When the Mg-Sc-Au compound Mg3Sc3Au2 in No. 189 is calculated with PET-OMat-S (machine-learned potential), the cell volume per atom is 21.7 A^3/atom.
We ran r2SCAN+rVV10 on the Fe-Co compound Fe2Co in No. 139 (at 16 GPa) and found that its cell volume per atom is 10.6 A^3/atom.
We ran r2SCAN+SOC on the Au-Zn compound AuZn in No. 129 and found that its cell volume per atom is 16.1 A^3/atom. When AuZn (Pm-3m) is measured, the volume is 15.58 Å³/atom (diffraction).
We ran DFT-HSE06 on the Ca-Cu-Ga compound Ca3Cu2Ga in No. 123 and found that its cell volume per atom is 24.1 A^3/atom.
When RbScTe2 in R-3m is calculated with DFT-HSE06, the cell volume per atom is 34.2 A^3/atom.
When L10 VPt (+4.5% biaxial strain in the (100) plane) is calculated with DFT-r2SCAN, the cell volume per atom is 15.1 A^3/atom. In the lab, unstrained VPt (P4/mmm) shows a volume of 14.08 Å³/atom (diffraction).
We ran MACE-MPA-0 (machine-learned potential) on Sc3Os3Ge2Si in No. 189 and found that its cell volume per atom is 16.0 A^3/atom.
We ran DFT-PBEsol on cubic cadmium selenide in No. 216 (+1.2% biaxial strain in the (110) plane) and found that its cell volume per atom is 28.6 A^3/atom. As measured, unstrained CdSe (P63mc) has a volume of 28.05 Å³/atom (diffraction).